Cu4TiSe4 (P-43m): calculated and measured properties

Direct gap
- lab: 1.35 eV (smallest direct gap, cubic, Cu-disordered, powder, UV-Vis spectrophotometry)
- calculated, r2SCAN: 1.54 eV
- calculated, HSE06: 2.28 eV
- calculated, HSEsol: 2.29 eV
- calculated, PBE: 1.33 eV
- calculated, HSE06+D3: 2.33 eV